## chalcopyrite MgSiAs2 (#122)
DD-RSH-CAM results
calculated largest spacing between adjacent energy levels near the Fermi level: 1.883 eV
calculated E_LUMO − E_HOMO: 1.883 eV
measured: optical gap = 1.83 eV (at an unstated temperature)

## orthorhombic Cs2As2P (#69)
evGW0@r2SCAN results
calculated electronic band gap: 1.8 eV

## orthorhombic Bi3Sr2 (#52)
r²SCAN results
lattice parameter along the a axis: 15.67 Å
lattice parameter b: 6.856 Å
length of lattice vector c: 6.654 Å
measured: a = 15.631, b = 6.793, c = 6.599 Å (diffraction, on the paper's own axes)

## orthorhombic Rh4LaSr2Sb3 (#21), Ru atom occupying a Rh lattice site (site 1 of 3), 1 out of 12
r²SCAN results
density of states N(E) averaged over approximately E_F ± 0.4 eV: 0.567 states/eV per atom

## monoclinic Zr2Te (#12), neutral Zr antisite on the Te site (site 2 of 2), 36 atoms per supercell
r²SCAN results
mean outward NN displacement Δr around the defect: -0.043 Å
maximum host-atom displacement: 0.192 Å

## tetragonal CuCeOTe (#129)
SOGGA results
maximum site-projected spin moment: 0.890 μ_B

## La5ScAs2S (Cm)
SevenNet-l3i5 (machine-learned potential) results
remark: doubtful: it relaxed to a cell whose proportions differ from the given one's by over 8%
bulk modulus: 44 GPa

## orthorhombic Sn3ZnRh4Sr2 (#21)
r²SCAN results
lattice parameter along the a axis: 6.317 Å
lattice parameter b: 6.325 Å
length of lattice vector c: 10.70 Å

## hexagonal Ni5Mo (#189), vanadium atom occupying a Mo lattice site, 1 out of 6
r²SCAN results
substitution energy: -0.6 eV

## tetragonal TaPO5 (#129), neutral Ta vacancy, 28-atom supercell, referenced to the pure elements
r2SCAN-L results
remark: doubtful: it includes the strain energy of another functional's geometry
defect formation energy: 19.2 eV

## hexagonal ZnPtBa (#194), neutral Zn antisite on the Pt site, 36 atoms per supercell
r²SCAN results
mean outward NN displacement Δr around the defect: 0.030 Å
maximum host-atom displacement: 0.071 Å

## rhombohedral NiCaO3 (#167), Y atom occupying a Ca lattice site, 1 out of 8
vdW-DF3-opt1 results
remark: doubtful: it includes the strain energy of another functional's geometry
substitution energy: -3.6 eV